Calculated properties

Formula, Symmetry, System, Theory, Calculated E_gap [eV], observed
sulvanite Cu3NbSe4, -, r2SCAN-optimized structure, G0W0@HSE06, 2.51, "band gap = 2.14 eV (powder, optical absorption)"
PtAuSbO6, C2/c, -, HSE, 1.34, -